Calculations on CaCd2Sb2 [P-3m1, no. 164] with hybrid DFT (HSE06) yield a calculated band gap of 0.81 eV.
Measurements on Na2Zn2S3 (C2/c) find a band gap of 3.6 eV (powder, diffuse reflectance). With hybrid DFT (HSE06), we obtain for Na2Zn2S3 [P2_1/c, no. 14] a calculated least direct gap of 3.20 eV, a density of 2.99 g/cm³ and an energy above competing phases of 43 meV/atom.
Calculations on 1T-RhTe2 [P-3m1] with vdW-DF-cx yield an exfoliation energy of 50.9 meV/Å².
Calculations on Zr5Sn3C [P6_3/mcm, no. 193] with r²SCAN+rVV10 yield a density of 7.59 g/cm³, an energy above competing phases of -22 meV/atom, a cohesive energy of 6.14 eV/atom and a states at Fermi level of 0.63 per eV per atom.
With r²SCAN+U+rVV10, we obtain for K3Na8Fe(NO3)2(SO4)6·6H2O [R-3] a calculated least direct gap of 2.53 eV.
With hybrid DFT (HSE06), we obtain for BaMgO2 [Pnma] a calculated least direct gap of 4.43 eV.
With r²SCAN+rVV10, we obtain for Rb3GaSb2 [Ibam, no. 72] a density of 3.90 g/cm³, an energy above competing phases of 24 meV/atom and a cohesive energy of 2.37 eV/atom.
Calculations on the MgTi2Al3(131) surface [Cmmm, no. 65] with DFT (r2SCAN) yield a work function of 4.27 eV.
With DFT (r2SCAN), we obtain for the Nb4Mo3Ru(001) surface [Pmmm, no. 47] a surface energy of 2.65 J/m².
Calculations on the (112) surface of ZrNbP [Pnma] with DFT (r2SCAN) yield a work function of 3.80 eV.
With r²SCAN+rVV10, we obtain for the WC-type ZrSe(20-21) surface [P-6m2, no. 187] a surface energy of 1.77 J/m².
With DFT (r2SCAN), we obtain for the (111) surface of Mg4InAl3Cr4S16 [P2/m] a surface energy of 0.80 J/m².